Computed values

At the r2SCAN+rVV10 level, Cu(SCN)2 [P-1] shows an E_f of 0.2 eV per atom.

According to r²SCAN, a dilute solid solution of cadmium in Zr3GaC2 [P6_3/mmc] has a cadmium heat of solution of 0.27 eV, a heat of solution of cadmium at its solubility limit of 0.36 eV and a change in crystal volume on incorporating a single cadmium impurity of 4.4 Å³.

At the r²SCAN level, SrCuZn(PO4)2 [P-1] shows a bulk modulus B of 94 GPa.

At the r2SCAN+rVV10 level, Cu3AuIn4Te8 [P1] shows a mass density of 6.35 g/cm^3, a decomposition energy ΔEd (compound minus competing phases) of 13 meV/atom and an atomization energy per atom of 3.24 eV per atom.

According to HSE06, zinc-blende BePo [F-43m] has a calculated direct band gap of 2.53 eV, a calculated band gap including spin-orbit coupling of 1.37 eV, a mass density of 7.25 g/cm^3 and a decomposition energy ΔEd (compound minus competing phases) of -152 meV/atom. When BePo (F-43m) is measured, the density is 7.3 g/cm³ (sphalerite).

At the r²SCAN level, the (20-1) face of Ca3AuSn3 [C2/m] shows a work function of 3.0 eV.

According to r2SCAN+U, CaCoGe2O6 [C2/c] has a calculated band gap of 2.6 eV.

At the HSE06 level, CaY2Ge4O12 [Cmme] shows a calculated band gap of 5.3 eV.

At the r²SCAN level, Ba3P2O6 [R-3m] shows an E_f of -2.8 eV per atom.

At the the study of a defect (r2SCAN+rVV10, against HSE06's band edges) level, the point defect Zn_{i} in MgZn2Te3 [Cc] shows a defect formation energy at mid-gap under the most favorable growth conditions of 2.03 eV and an energy to form the interstitial from its elemental reservoir at a mid-gap Fermi level of 2.03 eV.

According to r²SCAN, the (100) face of Ba3Ta4O12 [Im-3m] has a surface energy per unit area of 1.1 J m-2.

According to r²SCAN, Ca3Si8P14 [P2_1/c] has an E_f of -0.5 eV per atom.

At the r2SCAN+rVV10 level, Y2Co2Al [Immm] shows an E_f of -0.3 eV per atom.

According to an independent-particle absorption spectrum (r2SCAN+U, shifted to HSE06's gap), MgMo2O4 [Fd-3m] (gap: HSE06, wavelength: 589, thickness: 500) has a calculated absorption onset offset E_onset − Eg of 0.28 eV, a n at 589 nm of 2.30 and a birefringence value (Δn) at λ = 589 nm of 0.012.

At the optB86b-vdW level, Ag2HgSe2 [P2_1/c] shows a magnetic moment of 0.0 μB per atom.

At the r²SCAN level, HgGa4As4S [Cm] shows an E_f of -0.4 eV per atom.

At the r²SCAN level, the (010) surface of Rh2Hg2B [Cmcm] shows a work function of 4.3 eV.

According to r²SCAN, the neutral point defect Vac_{Sc} in Ba2Sc2O5 [Pbam] (Sc-rich limit) has a formation enthalpy of 11.0 eV.

According to r²SCAN, MgNi2Sn [P63/mmc] (no spin) has a mean atomic volume of 15 Å3/atom. In experiments on MgNi2Sn (Fm-3m), the volume is 14.17 Å³/atom (diffraction).

At the r²SCAN level, the (110) face of Ca2ZrO4 [Pbam] shows a surface energy per unit area of 1.3 J m-2.

At the r2SCAN+rVV10 level, AgAlP2Se6 [C2] shows an elastic shear modulus of 17 GPa and a modulus of elasticity in tension of 43 GPa.

At the r²SCAN level, sanbornite (BaSi2O5) shows a mass density of 3.76 g/cm^3, a decomposition energy ΔEd (compound minus competing phases) of -8 meV/atom and an atomization energy per atom of 6.37 eV per atom. As measured, it has a density of 3.73 g/cm³.

At the r²SCAN level, ZnTiNb2O8 [P2] shows a mean atomic volume of 11 Å3/atom.

According to derived from HSE06, and from the study of doping limits (r2SCAN+rVV10, against HSE06's band edges), NaAg3TiTe4 [P-43m] has a separation of the n-type and p-type Fermi-level pinning energies of 0.79 eV.